monoclinic Li3AuCr2O6 [#12]
functional: PBE+U
volume per atom: 9.9 Å³/atom

SnCdZn2O4 [P3m1]
functional: PET-OMat-S (machine-learned potential)
volume per atom: 15.1 Å³/atom

tetragonal InAlP2 [#115], -1% uniaxial strain along [001]
functional: MACE-MPA-0 (machine-learned potential)
volume per atom: 23.4 Å³/atom

tetragonal perovskite barium titanium oxide, +1.2% uniaxial strain along [110]
functional: SevenNet-l3i5 (machine-learned potential)
volume per atom: 13.5 Å³/atom
expt.: unstrained BaTiO3 (P4mm): volume = 12.81 Å³/atom (298 K, diffraction)

trigonal Sn2Ge5Si [#156]
functional: PBEsol
volume per atom: 25.2 Å³/atom

TaSTe [R3m]
functional: optB88-vdW
volume per atom: 23.7 Å³/atom

monoclinic RuPtGeSi [#4], -1.5% biaxial strain in the (010) plane
functional: PET-OMat-S (machine-learned potential)
volume per atom: 14.2 Å³/atom

trigonal Zn2SSe [#156]
functional: Stillinger-Weber (force field)
volume per atom: 21.4 Å³/atom

trigonal ZrNb5CN5 [#156], at 8 GPa
functional: PBEsol
volume per atom: 10.5 Å³/atom

Mg4CBr4 [I4/mmm], at 6 GPa
functional: PBE+D3
volume per atom: 18.2 Å³/atom

tetragonal CoNiAl2 [#123]
functional: PBE
volume per atom: 11.9 Å³/atom

rhombohedral PbZnSeTe [#160]
functional: PET-OMAD-S (machine-learned potential)
volume per atom: 25.2 Å³/atom

orthorhombic Sc2InAlN4 [#47], at 5 GPa
functional: PBEsol
volume per atom: 10.6 Å³/atom

tetragonal CoCuAl2 [#123]
functional: PBE
volume per atom: 12.5 Å³/atom

tetragonal Ba2PbSnF8 [#99]
functional: PET-MAD-S 1.6+D3(BJ) (machine-learned potential)
volume per atom: 17.2 Å³/atom

trigonal HgZn3Te4 [#156]
functional: PET-OMAD-S (machine-learned potential)
volume per atom: 29.6 Å³/atom

tetragonal Mn3FeNi4 [#123], +1% biaxial strain in the (001) plane
functional: PBEsol
volume per atom: 11.6 Å³/atom

layered lithium cobaltate, +4.5% uniaxial strain along [0001]
functional: revPBE
volume per atom: 8.8 Å³/atom
expt.: unstrained LiCoO2 (R-3m): volume = 8.04 Å³/atom (298 K, diffraction)

W2PtNi [Pmmm]
functional: SevenNet-l3i5 (machine-learned potential)
volume per atom: 14.7 Å³/atom

rhombohedral MgZnO2 [#160], +3% biaxial strain in the (0001) plane
functional: PET-OMat-S+D3(BJ) (machine-learned potential)
volume per atom: 12.5 Å³/atom

orthorhombic WMoN2 [#25], +1.5% uniaxial strain along [100]
functional: PBE
volume per atom: 10.4 Å³/atom

tetragonal NiMo [#123]
functional: PBEsol
volume per atom: 12.7 Å³/atom

rhombohedral Ti3VC2N2 [#166], +1.6% uniaxial strain along [0001]
functional: GFN1-xTB (tight binding)
volume per atom: 9.0 Å³/atom

cubic CoNi3Si8 [#221], -1.5% biaxial strain in the (111) plane
functional: PET-OMat-S (machine-learned potential)
volume per atom: 12.9 Å³/atom

Pr2O3 [P-3m1], -1.5% uniaxial strain along [1-100]
functional: PBEsol
volume per atom: 14.5 Å³/atom
expt.: unstrained Pr2O3 (P321): volume = 15.40 Å³/atom (diffraction)

NaAuO [Pnma], at 8 GPa
functional: PET-OMAD-S (machine-learned potential)
volume per atom: 13.0 Å³/atom

rhombohedral InAlBi2 [#166]
functional: r²SCAN
volume per atom: 28.4 Å³/atom

InGa3O6 [Cm]
functional: PBE
volume per atom: 11.9 Å³/atom

cubic FeIn2S4 (iron diindium tetrasulfide) [#227]
functional: PBE
volume per atom: 22.1 Å³/atom

cubic Cs2SiF6 (caesium hexafluorosilicate) [#225], +2% uniaxial strain along [111]
functional: PBEsol
volume per atom: 19.4 Å³/atom
expt.: unstrained Cs2SiF6 (Fm-3m): volume = 19.52 Å³/atom (diffraction)

CdCl2 [Fm-3m]
functional: PBE+D3(BJ)
volume per atom: 23.0 Å³/atom
expt.: CdCl2 (R-3m): volume = 24.94 Å³/atom (diffraction)

rhombohedral Zn5S3Se2 [#160]
functional: Stillinger-Weber (force field)
volume per atom: 21.0 Å³/atom